Calculated properties

Experiment gives Ni (Fm-3m) a C12 of 150 GPa (fcc, single crystal), a C44 of 125 GPa (cubic, single crystal, 298 K), an ordered moment of 0.62 μB (for Ni, neutron scattering), a Poisson's ratio of 0.312 (polycrystal, 293 K, soft), a longitudinal speed of sound of 5600 m/s (298 K) and a transverse speed of sound of 3000 m/s, or 3 km/s (298 K).
Task: estimate the DFT (PBEsol) result for gamma-Ni.
Answer: elastic tensor component C12 183.3 GPa, elastic tensor component C44 149.0 GPa, highest spin magnetic moment among all atomic sites 0.628 μB, VRH Poisson's ratio 0.296, polycrystalline P-wave velocity 6.284 km/s and transverse wave speed c_T in a polycrystalline solid 3.384 km/s

Q: What does DFT (PBEsol) give for wurtzite GaP (uniaxial [0001] strain of -2.4%)?
A: The lowest zone-center optical phonon frequency (negative if imaginary) is 68.49 cm⁻¹.